First-principles data

crystal, symmetry, case, theory, remark, result, lab value
Ba2Ca6ZnAg3, I4mm, -, MS-B86bl, -, density of electronic states g(E) within roughly 0.4 eV on either side of the Fermi level 0.840 states/eV per atom, -
KLaTl2I6, R3, -, DFT-PBEsol, -, bulk elastic modulus 11 GPa, -
tetragonal Tl2HSCl, No. 99, -, DFT-r2SCAN, without LO-TO splitting, ω_max(Γ) 2648 cm⁻¹, -
trigonal IrCu3Ag2, No. 164, -, DFT-r2SCAN, without LO-TO splitting, ω_max(Γ) 231 cm⁻¹, -
CaF2-type CoSi2, -, -, DFT-r2SCAN, -, mean atomic volume 12.5 Å³/atom, volume 12.87 Å³/atom (diffraction)
orthorhombic HfNbPd4, No. 47, -, DFT-PBEsol, -, mean atomic volume 16.0 Å³/atom, -
tetragonal EuNi2Si2, No. 139, -, DFT-HSE06, -, density of electronic states g(E) within roughly 0.4 eV on either side of the Fermi level 0.502 states/eV per atom; maximum local spin moment 6.881 μ_B, -
InGaAl2As2Sb2, P2, -, MS2, doubtful, CBM effective mass 0.15 m0, -
trigonal Hf3S2Se2Te2, No. 156, -, r2SCAN+D3(BJ), -, density of electronic states g(E) within roughly 0.2 eV on either side of the Fermi level 0.157 states/eV per atom, -
monoclinic Ca3CoC4, No. 12, -1% biaxial strain in the (100) plane, DFT-HSE06, -, calculated band gap Eg 0.00 eV, -
tetragonal ordered In0.5Al0.5P, No. 115, -3% biaxial strain in the (100) plane, DFT-PBEsol, -, strain energy 19.03 meV atom⁻¹; avg. in-plane stress (+ = tension) -4.484 GPa, -
triclinic Y3CuO6, No. 2, -, DFT-HSE06, -, calculated smallest direct gap 2.511 eV, -
orthorhombic HfAl2Si, No. 63, -, DFT-PBEsol, -, λe-ph 0.315; electron mean free path at 300 K 9.657 nm, -
hexagonal GeS2, No. 186, on the lattice of TiS2, DFT (LDA), doubtful: the gap is so narrow that the bands may be crossed or inverted, calculated smallest direct gap 0.592 eV, -
orthorhombic ordered In0.4Al0.4Ga0.2P0.8As0.2, No. 44, -, DFT-PBEsol, -, calculated smallest direct gap 1.258 eV, -
tetragonal TiNbWAl, No. 99, -, DFT-r2SCAN, -, cell parameter a 3.276 angstrom; cell length c 6.138 angstrom; mass per unit volume 8.865 g/cm³; average nearest-neighbor distance 2.756 angstrom; minimum first-shell coordination distance d_min of Al 2.796 angstrom; maximum distance from Al to its first-shell neighbors 3.276 angstrom, -
Pt2IBr3, P1, -3% biaxial strain in the (001) plane, DFT-r2SCAN, -, calculated smallest direct gap 1.597 eV, -
orthorhombic SnGeSiN4, No. 74, -, PET-OMat-S (machine-learned potential), -, min. optical phonon freq. at Γ (imag. as negative) 96.42 cm⁻¹; average lattice thermal conductivity at 300 K 18.49 W/(m K); orientation-averaged phonon thermal conductivity at 300 K for isotopically pure material 19.34 W/(m K), -
trigonal NbSnS2Se2, No. 164, +2.4% biaxial strain in the (0001) plane, r2SCAN+D3(BJ), -, density of electronic states g(E) within roughly 0.2 eV on either side of the Fermi level 0.395 states/eV per atom; strain energy 12.54 meV atom⁻¹; avg. in-plane stress (+ = tension) 3.615 GPa, -
tetragonal Cd2HgTe3, No. 115, -, DFT-HSE06, -, calculated smallest direct gap 0.918 eV, -
orthorhombic AlWN3, No. 40, -, DFT-r2SCAN, -, min. optical phonon freq. at Γ (imag. as negative) 62.03 cm⁻¹; average high-frequency dielectric constant 5.423; static refractive index n(0) averaged over directions 2.329, -
TaRh2, P63/mmc, -, DFT-r2SCAN, -, mean atomic volume 15.1 Å³/atom, -
LaWO4, Cmmm, -, DFT-r2SCAN, -, Voigt–Reuss–Hill shear modulus 51.82 GPa; Hill-averaged Young's modulus 141.4 GPa; Poisson's ratio (Hill) 0.364; vL (polycrystal) 5.727 km/s; polycrystalline transverse sound velocity 2.645 km/s; Debye temperature from elastic constants 364.2 K, -
monoclinic ordered Al0.5Ga0.5Te, No. 8, -, r2SCAN+D3(BJ), doubtful, CBM effective mass 0.27 m0, -